| formula | space group | case | functional | remark | result | expt. |
|---|---|---|---|---|---|---|
| lanthanum yttrium oxide | P2₁/m, #11 | - | DFT-PBE | - | mean atomic volume 15.1 Å3/atom | - |
| Cd₃Nb(111) surface | Pm-3m, #221 | thickness t = 4.9 Å | DFT-PBEsol | - | surface energy γ 1.26 J/m² | - |
| HfMoSe3Te | P3m1 | neutral Se-on-Hf antisite, 24-atom cell | rev-vdW-DF2 | - | near-Fermi-level density of states (DOS, window half-width ≈ 0.4 eV) 0.285 states/eV per atom | - |
| Ni₃Co₃Fe₂ | Pmmm, #47 | - | DFT-PBEsol | - | near-E_F spin polarization -43.96 %; highest spin moment of any atom 2.700 μ_B | - |
| Sn2GeSeTe2 | P3m1 | - | DFT (r2SCAN) | - | calculated band-gap energy 0.47 eV | - |
| 3R-tungsten disulphide | - | isolated sheet, 2 monolayers | DFT-PBE | doubtful | electron affinity (EA) 3.82 eV | - |
| palladium(001) surface | Fm-3m, #225 | thickness t = 9.7 Å | WC | - | calculated band-gap energy 0.00 eV | bulk Pd (Fm-3m): band gap 0 eV (a metal, no gap) |
| Ag2CeAs2 | P-3m1 | (11-20) surface, 6.5 Å film | DFT-PBE | - | surface energy γ 0.83 J/m² | - |
| PbSiGe₂(11-20) surface | R3m, #160 | thickness t = 6.3 Å | DFT-PBEsol | - | work function 4.20 eV | - |
| ZrN | - | (10-10) film, about 8 Å thick | DFT-PBE | - | a-axis lattice constant 3.194 Å; length of lattice vector b 5.495 Å; average nearest-neighbour interatomic distance 2.243 Å; geometric thickness (center to center of the outermost atoms) 6.912 Å | - |
| cadmium(II) chloride | R-3m, #166 | isolated sheet, 1-layer slab | HSE06@PBE | - | calculated band-gap energy 5.25 eV | bulk CdCl2 (R-3m): band gap 6.4 eV (single crystal, near-normal-incidence reflectance) |
| ThHfSi₂O₈(100) surface | I-4m2, #119 | thickness t = 10.3 Å | DFT (r2SCAN) | - | average nearest-neighbour interatomic distance 1.726 Å; extent of the slab's atomic coordinates along the surface normal 9.279 Å; minimum nearest-neighbour distance 1.596 Å | - |
| delta′-dititanium nitride | I4₁/amd, #141 | neutral oxygen interstitial defect (Oᵢ), supercell size: 30 atoms | rSCAN | - | near-Fermi-level density of states (DOS, window half-width ≈ 0.4 eV) 0.454 states/eV per atom | - |
| HgCdSSe | R3m, #160 | - | PET-OMat-S (machine-learned potential) | - | mean atomic volume 28.4 Å3/atom | - |
| MgGeO₂(001) surface | Pnma, #62 | thickness t = 10.1 Å | PBE0@PBE | - | electron affinity (EA) 3.01 eV | - |
| RuZrBa₂O₆ | P4/mmm, #123 | substitutional cesium on the barium site (Cs_Ba), 1-in-8 replacement | HSEsol | doubtful | total spin moment m_s of the cell 9.223 μ_B | - |